Formula, Symmetry, Case, Functional, Remark, Result, experimental value
Pd6CuCr, #123, -, HSE06, not the ground state, density of states N(E) averaged over approximately E_F ± 0.2 eV 0.628 states/eV per atom; degree of spin polarisation around E_F 61.09 %; largest atomic spin magnetic moment 3.635 μ_B, -
Rb2AlF6, P-3m1, at 15 GPa, BEEF-vdW, -, density of states N(E) averaged over approximately E_F ± 0.2 eV 1.598 states/eV per atom, -
ZrV2S, Cmcm, -, PBEsol, -, density of states N(E) averaged over approximately E_F ± 0.2 eV 0.573 states/eV per atom; Hill shear modulus 107.5 GPa; Young's modulus E in the Hill approximation 270.0 GPa; Poisson's ratio (Voigt–Reuss–Hill average) 0.256; longitudinal sound velocity v_l (polycrystalline) 7.090 km s⁻¹; polycrystalline transverse sound velocity 4.060 km s⁻¹, -
FeCo3Pt, P21/m, -, HSE06, -, density of states N(E) averaged over approximately E_F ± 0.2 eV 0.269 states/eV per atom; degree of spin polarisation around E_F -28.71 %; largest atomic spin magnetic moment 3.421 μ_B, -
Ga2Hf3, #127, biaxially strained by +1% in the (001) plane, r2SCAN, -, density of states N(E) averaged over approximately E_F ± 0.2 eV 0.993 states/eV per atom; elastic strain energy 1.625 meV per atom; mean in-plane stress σ_∥ (positive = tensile) 0.896 GPa, -
Ni2RhIr7, #156, "under uniaxial strain of +3% in the [0001] direction, other dimensions fixed", r2SCAN, "doubtful: the average over energy may be far from the value at the Fermi level itself, and can even change the other way", density of states N(E) averaged over approximately E_F ± 0.2 eV 1.445 states/eV per atom, -
Ir3FeNb2, #65, -, PBEsol, -, density of states N(E) averaged over approximately E_F ± 0.2 eV 0.546 states/eV per atom; degree of spin polarisation around E_F -6.47 %; Hill shear modulus 147.1 GPa; Young's modulus E in the Hill approximation 378.8 GPa; largest atomic spin magnetic moment 0.314 μ_B; Poisson's ratio (Voigt–Reuss–Hill average) 0.288, -
ZnFeHf2, #123, -, PBEsol+SOC, -, density of states N(E) averaged over approximately E_F ± 0.2 eV 0.629 states/eV per atom; largest atomic spin magnetic moment 0.688 μ_B; largest single-atom μ_orb (magnitude) 0.024 μ_B, -
Ag3Cd, #221, -, PBEsol+D3(BJ), -, density of states N(E) averaged over approximately E_F ± 0.2 eV 0.274 states/eV per atom; average v_F 12.60 10⁵ m/s, -
SrAg2O2, #164, in the Na2SrO2 lattice, mBEEF, -, density of states N(E) averaged over approximately E_F ± 0.2 eV 0.225 states/eV per atom, -
BaPtIrSi2, I-4m2, -, r2SCAN, -, density of states N(E) averaged over approximately E_F ± 0.2 eV 0.365 states/eV per atom, -
Al5PtTi4, #123, -, r2SCAN, -, density of states N(E) averaged over approximately E_F ± 0.2 eV 0.655 states/eV per atom, -
SnPtLaSi, #63, -, PBEsol, -, density of states N(E) averaged over approximately E_F ± 0.2 eV 0.353 states/eV per atom, -
Co4Ga3Sn, P4/mmm, +1.5% uniaxial strain along [100], MS0, -, density of states N(E) averaged over approximately E_F ± 0.2 eV 0.502 states/eV per atom, -
MgCu2SiTe4, Amm2, -, optPBE-vdW, -, density of states N(E) averaged over approximately E_F ± 0.2 eV 0.287 states/eV per atom, -
PO2, #141, -, mTASK, -, density of states N(E) averaged over approximately E_F ± 0.2 eV 0.227 states/eV per atom, -
AlW3Nb3Ti, #146, -, r2SCAN-L, -, density of states N(E) averaged over approximately E_F ± 0.2 eV 0.602 states/eV per atom, -
rock salt NbC, #225, "+2.25% shear, axes [110] and [001]", r2SCAN, doubtful: the differences between the cells may be largely numerical noise or rounding, density of states N(E) averaged over approximately E_F ± 0.2 eV 0.353 states/eV per atom; average v_F 8.354 10⁵ m/s, -
PuIr3B2, P6/mmm, +0.8% biaxial strain in the (0001) plane, r2SCAN, -, density of states N(E) averaged over approximately E_F ± 0.2 eV 0.371 states/eV per atom; degree of spin polarisation around E_F 61.26 %; largest atomic spin magnetic moment 4.941 μ_B; elastic strain energy 2.629 meV per atom; mean in-plane stress σ_∥ (positive = tensile) 3.894 GPa, -
high-temperature tetragonal NiLa2O4, -, -, PBEsol, not the ground state, density of states N(E) averaged over approximately E_F ± 0.2 eV 0.270 states/eV per atom; degree of spin polarisation around E_F -60.50 %; largest atomic spin magnetic moment 0.324 μ_B, "NiLa2O4 (P42/ncm): ordered moment = 1.7 μB (for Ni, roughly)"
Ti3ZrSi3Ge, #6, -, vdW-DF3-opt1, -, density of states N(E) averaged over approximately E_F ± 0.2 eV 0.390 states/eV per atom, -
Ni2NpSi2, #139, -, OFR2, not the ground state, density of states N(E) averaged over approximately E_F ± 0.2 eV 1.163 states/eV per atom; degree of spin polarisation around E_F 17.24 %; largest atomic spin magnetic moment 3.333 μ_B, -
AgF2, #64, biaxially strained by +0.5% in the (010) plane, LDA, -, density of states N(E) averaged over approximately E_F ± 0.2 eV 0.577 states/eV per atom; elastic strain energy 0.298 meV per atom; mean in-plane stress σ_∥ (positive = tensile) 0.797 GPa, -
Al3Pu, #221, -, HISS, not the ground state, density of states N(E) averaged over approximately E_F ± 0.2 eV 0.857 states/eV per atom; degree of spin polarisation around E_F 61.02 %; largest atomic spin magnetic moment 4.622 μ_B, -